evGW0@r²SCAN gives tetragonal FeGe2 [P4_2/mnm] a calculated band gap of 0.7 eV. When FeGe2 (I4/mcm) is measured, the band gap is 0 eV (metallic, no gap).
r²SCAN gives monoclinic LaRh [P2_1/m] a lattice constant a of 3.967 Å, a lattice constant b of 4.142 Å, a lattice constant c of 6.080 Å, a density of 8.503 g/cm³, a mean distance to the nearest neighbour of 2.912 Å and a mean distance from La to its 7 nearest neighbours of 3.056 Å.
HSE predicts that orthorhombic ordered AlP0.5Sb0.5 [Pmc2_1] ((001) plane strained biaxially by -1%) has a calculated smallest direct gap of 1.467 eV.
GGA-PBEsol predicts that rhombohedral CCdN2 [R-3m] has a volume of 13 Å³ per atom. In the lab, CCdN2 (R-3m) shows a volume of 13.10 Å³/atom (diffraction).
r²SCAN-L predicts that tetragonal BeO2Zn [I-42d] has a calculated smallest direct gap of 2.965 eV.
B1WC predicts that monoclinic LaO4Ta [C2/c] has a calculated band gap of 5.5 eV.
HSE predicts that hexagonal As2Ta [P6_222] has a formation energy of -0.2 eV per atom.
r²SCAN+D3(BJ) gives tetragonal CaCs2F2H2 [I4/mmm] (external pressure of 4 GPa) a lowest optical phonon at the zone centre (negative if imaginary) of 58.52 cm⁻¹, a mean electronic relative permittivity of 2.836, a long-wavelength refractive index (mean over directions) of 1.684 and a birefringence (extraordinary less ordinary index) of -0.011.